Computed values

r2SCAN+rVV10 run on Mg₃In₂AlP₃Se₂S (space group Pmn2₁) finished: D_calc = 3.49 g/cm^3, energy above the convex hull of competing phases = 77 meV/atom, energy of cohesion = 3.74 eV atom⁻¹
DFT-LDA run on ThNiRhAl₂ (space group P4/nmm) finished: D_calc = 8.85 g/cm^3, energy above the convex hull of competing phases = 58 meV/atom, total density of states (TDOS) at E_F = 0.67 per eV per atom
DFT (r2SCAN) run on sodium cerate (space group C2/m) finished: D_calc = 4.55 g/cm^3, energy above the convex hull of competing phases = -75 meV/atom, energy of cohesion = 5.11 eV atom⁻¹
DFT (r2SCAN) run on Sc₄SbS₂ (space group Cmcm) finished: D_calc = 4.25 g/cm^3, energy above the convex hull of competing phases = 16 meV/atom, energy of cohesion = 5.09 eV atom⁻¹, total density of states (TDOS) at E_F = 0.37 per eV per atom
DFT (r2SCAN) run on SrMg₂Ge₂ (space group I4/mmm) finished: D_calc = 4.00 g/cm^3, energy above the convex hull of competing phases = -9 meV/atom, energy of cohesion = 3.12 eV atom⁻¹, total density of states (TDOS) at E_F = 0.23 per eV per atom
DFT (r2SCAN) run on K₄Ga₂O₃(O₂)₂ (space group C2) finished: D_calc = 3.16 g/cm^3, energy above the convex hull of competing phases = 119 meV/atom, energy of cohesion = 3.77 eV atom⁻¹
DFT (r2SCAN) run on Tl₁₅Sr₁₆AuBr₃₂Cl₁₆ (space group P2) finished: D_calc = 4.72 g/cm^3, energy above the convex hull of competing phases = 41 meV/atom, energy of cohesion = 3.51 eV atom⁻¹
DFT (r2SCAN) run on TaMoO₄ (space group I4₁md) finished: D_calc = 7.96 g/cm^3, energy above the convex hull of competing phases = 53 meV/atom, energy of cohesion = 6.70 eV atom⁻¹
DFT (r2SCAN) run on RbBaHf₆N₉ (space group C2) finished: D_calc = 9.29 g/cm^3, energy above the convex hull of competing phases = -24 meV/atom, energy of cohesion = 6.66 eV atom⁻¹
DFT (r2SCAN) run on Ir3Si2 (space group P-3m1) finished: D_calc = 14.89 g/cm^3, energy above the convex hull of competing phases = -66 meV/atom, energy of cohesion = 6.82 eV atom⁻¹, total density of states (TDOS) at E_F = 0.20 per eV per atom [observed: Ir3Si2 (hexagonal, P63/mmc): density 15.22 g/cm³]
r2SCAN+rVV10 run on HgBeTe₂ (space group Pna2₁) finished: D_calc = 6.97 g/cm^3, energy above the convex hull of competing phases = 14 meV/atom, energy of cohesion = 2.71 eV atom⁻¹
r2SCAN+rVV10 run on NaNb8In (space group Pmma) finished: D_calc = 7.54 g/cm^3, energy above the convex hull of competing phases = 95 meV/atom, energy of cohesion = 5.75 eV atom⁻¹, total density of states (TDOS) at E_F = 1.15 per eV per atom
r2SCAN+U run on Mn₅O₈ (space group Pmn2₁) finished: D_calc = 4.84 g/cm^3, energy above the convex hull of competing phases = 9 meV/atom [observed: Mn5O8 (monoclinic, C2/m): density 4.85 g/cm³ (293 K)]
DFT (r2SCAN) run on ZrAlSi (space group Cmcm) finished: D_calc = 4.56 g/cm^3, energy of cohesion = 5.07 eV atom⁻¹, total density of states (TDOS) at E_F = 0.464 per eV per atom
DFT (r2SCAN) run on SrLu2O4 (space group Pnma) finished: D_calc = 8.56 g/cm^3, energy above the convex hull of competing phases = -26 meV/atom, energy of cohesion = 6.75 eV atom⁻¹
DFT (r2SCAN) run on Al₂Hf₂O₇ (space group Fd3̄m) finished: D_calc = 7.96 g/cm^3, energy above the convex hull of competing phases = 193 meV/atom, energy of cohesion = 7.00 eV atom⁻¹
DFT (r2SCAN) run on Ba₈Ta₁₄WTcO₄₈ (space group P312) finished: D_calc = 6.91 g/cm^3, energy above the convex hull of competing phases = 30 meV/atom, energy of cohesion = 7.02 eV atom⁻¹
DFT (r2SCAN) run on Li3CuHgZnSnSiS8 (space group P2) finished: D_calc = 3.78 g/cm^3, energy above the convex hull of competing phases = 14 meV/atom, energy of cohesion = 3.52 eV atom⁻¹
DFT (r2SCAN) run on bixbyite yttrium sesquioxide, spin polarization neglected finished: D_calc = 5.02 g/cm^3, energy of cohesion = 7.22 eV atom⁻¹ [observed: Y2O3 (Ia-3): density 5.01 g/cm³ (theoretical density), cohesive energy 7.21 eV per atom (with the zero-point motion left in, extrapolated to 0 K, from enthalpies of formation and atomisation)]
DFT (r2SCAN) run on TiTaAuB (space group Cmcm) finished: D_calc = 13.02 g/cm^3, energy of cohesion = 6.21 eV atom⁻¹, total density of states (TDOS) at E_F = 0.35 per eV per atom
DFT (r2SCAN) run on Ca3La2Ge5 (space group Cmcm) finished: D_calc = 4.92 g/cm^3, energy above the convex hull of competing phases = 39 meV/atom, energy of cohesion = 4.16 eV atom⁻¹, total density of states (TDOS) at E_F = 0.38 per eV per atom
DFT (r2SCAN) run on cobalt triantimonide (space group Pnnm) finished: D_calc = 7.67 g/cm^3, energy above the convex hull of competing phases = 191 meV/atom, energy of cohesion = 3.04 eV atom⁻¹, total density of states (TDOS) at E_F = 0.57 per eV per atom [observed: CoSb3 (skutterudite, Im-3): density 7.63 g/cm³ (single crystal, X-ray density from cell constant, single-crystal X-ray diffraction)]
vdW-DF-cx run on RbPaBr6 (space group R-3m) finished: D_calc = 4.41 g/cm^3, energy above the convex hull of competing phases = -53 meV/atom
r2SCAN+rVV10 run on Ca₃Pb₄S₇ (space group C2/m) finished: D_calc = 5.59 g/cm^3, energy above the convex hull of competing phases = 20 meV/atom, energy of cohesion = 4.32 eV atom⁻¹
DFT (r2SCAN) run on BaNb2O4 (space group Pbcm) finished: D_calc = 6.42 g/cm^3, energy above the convex hull of competing phases = 44 meV/atom, energy of cohesion = 6.60 eV atom⁻¹
DFT (r2SCAN) run on TlBO₃ (space group R3̄c) finished: D_calc = 7.58 g/cm^3, energy above the convex hull of competing phases = -33 meV/atom, energy of cohesion = 5.06 eV atom⁻¹
DFT (r2SCAN) run on RhSn4 (space group P3121) finished: D_calc = 8.23 g/cm^3, energy above the convex hull of competing phases = 25 meV/atom, energy of cohesion = 3.92 eV atom⁻¹, total density of states (TDOS) at E_F = 0.34 per eV per atom
DFT (r2SCAN) run on Y2PtGe6 (space group Cmce) finished: D_calc = 7.52 g/cm^3, energy above the convex hull of competing phases = -14 meV/atom, energy of cohesion = 4.79 eV atom⁻¹, total density of states (TDOS) at E_F = 0.18 per eV per atom
DFT (r2SCAN) run on CsSc₂Zr₂N₅ (space group Cmmm) finished: D_calc = 5.23 g/cm^3, energy above the convex hull of competing phases = 170 meV/atom, energy of cohesion = 5.97 eV atom⁻¹
DFT (r2SCAN) run on Li2SrC3 (space group I4/mmm) finished: D_calc = 3.07 g/cm^3, energy of cohesion = 4.81 eV atom⁻¹
DFT (r2SCAN) run on SrRuH₈ (space group I4₁/acd) finished: D_calc = 3.53 g/cm^3, energy above the convex hull of competing phases = 21 meV/atom, energy of cohesion = 2.97 eV atom⁻¹
DFT (r2SCAN) run on Th3Ge5 (space group P-62m) finished: D_calc = 9.42 g/cm^3, energy above the convex hull of competing phases = 56 meV/atom, energy of cohesion = 5.33 eV atom⁻¹, total density of states (TDOS) at E_F = 0.61 per eV per atom